Crystal  Space group  Case  Method  Remark  Result  measured
HfNiGe  F-43m, no. 216  (001) in-plane biaxial strain of -3.6%  GGA-PBEsol  -  theoretical density 11.11 g cm⁻³; avg. NN distance rNN 2.471 Å; min. Ni–1NN distance 2.471 Å; longest Ni–X distance (X = first-shell neighbor) 2.471 Å; lattice strain Δd/d0 of the (001) planes 3.017 %  -
AuGa2  Fm-3m  -  PET-MAD-S 1.6 (machine-learned potential)  -  Hill shear modulus 18.90 GPa; VRH Young's modulus 52.91 GPa; single-crystal elastic constant C11 102.2 GPa; single-crystal elastic constant C12 80.70 GPa; single-crystal elastic constant C44 27.59 GPa; Poisson's ratio (Hill) 0.400  -
TaMo2Pt  P42/mmc  -  EAM (force field)  without LO-TO splitting  highest Γ-point phonon frequency 322 cm-1  -
HfNbCN  P3m1  -  GGA-PBEsol  -  intrinsic resistivity at 300 K 24.0 uOhm cm  -
gahnite (zinc aluminate)  -  under uniaxial strain of +2.4% in the [001] direction  DFT-LDA  -  volume per atom 9.3 Å3/atom  unstrained ZnAl2O4 (Fd-3m): volume 9.46 Å³/atom (diffraction)
HfTiN2  P-6m2, no. 187  -  GGA-PBE  -  mean density of states in a window of roughly ±0.2 eV centred on EF 0.288 states/eV per atom  -
wurtzite ZnO  P63mc  -2.25% biaxial strain in the (0001) plane  PBEsol on HSE06 bands+SOC  -  electron mobility (directional average, 300 K) 308.8 cm² V⁻¹ s⁻¹; 300 K electron mobility averaged within the strain plane 316.6 cm² V⁻¹ s⁻¹; μn (300 K, normal to strain plane) 293.3 cm² V⁻¹ s⁻¹  unstrained ZnO (zincite, P63mc): electron mobility 200 cm²/(V s) (lattice mobility)
galena (lead monosulfide)  Fm-3m, no. 225  (001) in-plane biaxial strain of +1%  GGA-PBEsol  -  E_strain 2.376 meV/atom; average in-plane stress (σxx + σyy)/2 (tensile > 0) 1.504 GPa  -
CaPd2Si2  I4/mmm, no. 139  -  GGA-PBEsol  -  intrinsic resistivity at 300 K 18.6 uOhm cm  -
InGaN2  P3m1, no. 156  -  DFT-LDA  -  heat of formation -0.43 eV/atom  -
GaAs (gallium monoarsenide)  -  (111) in-plane biaxial strain of -4.5%, no out-of-plane cell relaxation  GGA-PBEsol  -  harmonic mean of the directional hole effective masses 0.122 m₀; E_strain 58.95 meV/atom; average in-plane stress (σxx + σyy)/2 (tensile > 0) -9.851 GPa  unstrained GaAs (F-43m): hole mass 0.5 m_e (averaged)
B20 PtAl  P213  -  MEAM (force field)  -  volume per atom 14.5 Å3/atom  -
rock-salt scandium monoselenide  Fm-3m, no. 225  -  DFT-LDA  without LO-TO splitting  highest Γ-point phonon frequency 256 cm-1  -
hexagonal nickel monoantimonide  -  -  DFT-LDA  -  volume per atom 16.3 Å3/atom  volume 17.22 Å³/atom (diffraction)
rock-salt strontium monoselenide  -  (001) in-plane biaxial strain of +1.5%  r²SCAN  -  volume per atom 31.7 Å3/atom  unstrained SrSe (Fm-3m): volume 30.23 Å³/atom (diffraction)
zinc-blende AlAs  F-43m  +2.25% uniaxial strain along [111]  GGA-PBE  -  computed E_gap 1.44 eV  unstrained AlAs (F-43m): band gap 2.2 eV (0 K)
HfTa3C4  P4/mmm, no. 123  -  PET-MAD-S 1.6 (machine-learned potential)  -  K0 245 GPa  -
VP2 (vanadium diphosphide)  P6/mmm, no. 191  -  GGA-PBEsol  -  volume per atom 12.6 Å3/atom  -
cubic perovskite potassium trifluoromagnesate  Pm-3m, no. 221  at the lattice parameters of RbMgF3  GW (G₀W₀@PBEsol)  -  computed smallest direct gap 11.31 eV  -
Al3PAs2  P3m1, no. 156  -  GGA-PBEsol  -  static relative permittivity 11.2  -
CaMg2N2 (calcium magnesium nitride)  P-3m1, no. 164  (0001) in-plane biaxial strain of -2.4%, no out-of-plane cell relaxation  GGA-PBEsol  -  E_strain 14.51 meV/atom; average in-plane stress (σxx + σyy)/2 (tensile > 0) -7.788 GPa  -
HfRuNiSi2  I-4m2, no. 119  -  GGA-PBEsol  -  length of lattice vector a 3.784 Å; unit-cell parameter c 9.852 Å; theoretical density 9.285 g cm⁻³; avg. NN distance rNN 2.422 Å  -
CuPt-type InAlP2  -  -  GGA-PBEsol  -  heat of formation -0.37 eV/atom  -
rutile germanium(IV) oxide  P42/mnm, no. 136  -  PET-OMAD-S (machine-learned potential)  -  Hill shear modulus 128.8 GPa; VRH Young's modulus 325.2 GPa; single-crystal elastic constant C11 282.7 GPa; single-crystal elastic constant C12 179.7 GPa; single-crystal elastic constant C13 164.6 GPa; single-crystal elastic constant C33 528.9 GPa  shear modulus 150.9 GPa (rutile, 293 K, Hill average of single-crystal elastic constants, ultrasonic pulse), Young's modulus 378 GPa (tetragonal, isotropic average), C11 337.2 GPa (single crystal, ultrasonics), C12 188.2 GPa (rutile structure, 298 K), C13 187.4 GPa (rutile structure, 298 K), C33 599.4 GPa (single crystal, ultrasonics)